Computed values

1. Sn2S3Se (space group Cm), nanosheet, thickness 1 layer: r²SCAN+rVV10 (remark: doubtful) CBM depth below vacuum 5.3 eV
2. rhenium chromium oxide (ReCrO6) (space group P4/mmm): GGA-PBEsol (remark: doubtful) density of states within about 0.4 eV of the Fermi energy 0.288 states/eV per atom
3. Mo2SSe2Te (space group P3m1), neutral missing molybdenum atom (next to 3 Se and 3 Te), 24-atom supercell at +1.6% (0001) epitaxial strain: r²SCAN+rVV10 (remark: doubtful: the moment doesn't fit the electron count, so bands are partly filled on this k-mesh) total spin magnetic moment of the cell 0.750 μ_B, highest spin moment of any atom 0.090 μ_B
4. sodium indium telluride (NaInTe2) (space group I4/mcm): r²SCAN average electron effective mass 0.25 m_0
5. zirconium tin selenide (ZrSnSe4) (space group P2/m): PW91 density of states within about 0.2 eV of the Fermi energy 0.239 states/eV per atom
6. Ti2CN (space group Pmm2): GGA-PBEsol (remark: doubtful) density of states within about 0.4 eV of the Fermi energy 0.653 states/eV per atom
7. rhombohedral LaGaO3 (space group R-3c), (11-20) surface, 8.4 Å film: GGA-PBE calculated band gap E_g 2.6 eV [expt.: bulk LaGaO3 (Pnma): band gap = 4.4 eV]
8. W2S3Se (space group P-3m1), neutral selenium on the sulfur site (site 2 of 3), 36-atom simulation cell: r²SCAN calculated largest energy gap near the Fermi level 0.947 eV, calculated HOMO-LUMO gap 0.947 eV